Calculated properties

According to r²SCAN, MgHfAu2Si2 (magnesium hafnium gold silicide) (P-6m2, hexagonal) has an enthalpy of formation of -0.5 eV per atom.
At the PBEsol level, AuInPd2 (Pmm2) shows a lowest zone-centre optic mode frequency (negative when imaginary) of 67.40 cm^-1, an EPC constant λ of 0.183 and an electron MFP at 300 K of 20.38 nm.
According to r²SCAN, La3Au3Sb2AsH3 (R3, rhombohedral) has a hole effective mass (harmonic mean over directions) of 0.183 m_0, a maximum phonon frequency at Γ (simulation cell) of 1332 cm^-1 and an alloy formation enthalpy from the P3m1 parent compounds LaAuAsH and LaAuSbH of 2.645 meV atom⁻¹.
According to WC, intermetallic Ca3Sc2Os (P4/mmm, tetragonal) (remark: doubtful: it includes the strain energy of another functional's geometry) has an enthalpy of formation of -0.1 eV per atom.
At the SevenNet-0 (machine-learned potential) level, MgCdMn4Te6 (magnesium cadmium manganese telluride) (P3m1, trigonal) (remark: not the ground state) shows a volume per atom of 33 Å^3/atom.
At the HSE06 level, ZrAl3-type Pd3In (I4/mmm, tetragonal) (+2% strain applied along the [001] axis) shows a lowest zone-centre optic mode frequency (negative when imaginary) of 97.06 cm^-1.
According to LDA, Al3Se2S2 (C2/m, monoclinic) has an electronic density of states near the Fermi level (within about 0.4 eV) of 0.200 states/eV per atom.
According to r²SCAN, intermetallic HfTi5Mo2Ga4 (C2/m, monoclinic) (ε_biax = +1.6% in the (001) plane) has an electronic density of states near the Fermi level (within about 0.4 eV) of 0.546 states/eV per atom, an elastic strain energy of 6.797 meV atom⁻¹ and an average in-plane stress (tensile positive) of 4.129 GPa.
At the PET-OMat-S (machine-learned potential) level, ZnBiAsSe (R3m) (on the lattice of ZnInAsSe) shows a lowest zone-centre optic mode frequency (negative when imaginary) of 18.96 cm^-1.
At the HSE06 level, Ta8Si3Ge (P422) shows an elastic tensor component C33 of 327.1 GPa, an elastic tensor component C44 of 146.7 GPa, a νH of 0.284, a longitudinal wave speed cL in a polycrystal of 5.289 km/s, a polycrystalline transverse sound velocity of 2.902 km/s and a Debye temperature derived from elastic moduli of 380.9 K.
According to r²SCAN+D3(BJ), Ca3MgO4 (calcium magnesium oxide) (Cmmm, orthorhombic) (-1.6% strain applied along the [001] axis) (remark: without LO-TO splitting) has a highest Γ-point phonon frequency of 551 cm^-1.
At the r²SCAN level, Ti3Si4C7 (R3m) (+2% biaxial strain in the (10-10) plane) shows a c-axis lattice parameter of 56.75 angstrom, a density of 3.409 g/cm³, an average nearest-neighbor distance ⟨dNN⟩ of 1.939 angstrom, a minimum first-shell coordination distance d_min of Ti of 1.989 angstrom, a longest Ti–X distance (X = first-shell neighbor) of 2.125 angstrom and an out-of-plane strain normal to (10-10) of -1.022 %.
According to rev-vdW-DF2, intermetallic Ti2W2Ru (I4/mmm, tetragonal) (remark: doubtful: it includes the strain energy of another functional's geometry) has an enthalpy of formation of -0.4 eV per atom.
At the r²SCAN level, In6N2P2SbAs (P1, triclinic) shows an electronic density of states near the Fermi level (within about 0.4 eV) of 0.056 states/eV per atom.
According to r²SCAN+SOC, TiTaGaC (titanium tantalum gallium carbide) (P-3m1, trigonal) (ε_biax = +3% in the (0001) plane) has a volume per atom of 14 Å^3/atom.
According to LDA, intermetallic AgInSn (Ima2, orthorhombic) has an electronic density of states near the Fermi level (within about 0.2 eV) of 0.417 states/eV per atom.
At the CHGNet 0.3.0 (machine-learned potential) level, Co3V2O8 (P-1) shows a bulk modulus B0 of 47 GPa. As measured, Co3V2O8 (Cmce) has a bulk modulus of 122 GPa (powder, high-pressure X-ray diffraction to 9.3 GPa).
According to r²SCAN, intermetallic TiNiCoAl (F-43m, cubic) has a calculated VBM–CBM gap of 0.0 eV.
At the MACE-MPA-0 (machine-learned potential) level, CsLiCd3O4 (cesium lithium cadmium oxide) (Cm, monoclinic) shows a volume per atom of 17 Å^3/atom.
According to r²SCAN+rVV10, Ti3SSe5 (P3m1) has an electronic density of states near the Fermi level (within about 0.2 eV) of 0.232 states/eV per atom, a Hill-averaged shear modulus GH of 25.67 GPa, a polycrystalline Young's modulus (Hill) of 62.53 GPa, an elastic tensor component C11 of 124.4 GPa, an elastic tensor component C12 of 27.93 GPa and an elastic tensor component C13 of 11.62 GPa.
At the PBEsol level, AlInSbBi (Pmm2, orthorhombic) shows a volume per atom of 33 Å^3/atom.
At the r²SCAN level, intermetallic Ag3Cu (I4/mmm, tetragonal) (remark: without LO-TO splitting) shows a highest Γ-point phonon frequency of 181 cm^-1.
At the r²SCAN level, BaCa2O3 (barium calcium oxide) (Immm, orthorhombic) shows an enthalpy of formation of -3.0 eV per atom.
At the HSE06 level, InSb-IV (Cmcm, orthorhombic) (+2.4% strain applied along the [100] axis) shows a volume per atom of 28 Å^3/atom. When unstrained InSb (F-43m) is measured, the volume is 33.98 Å³/atom (diffraction).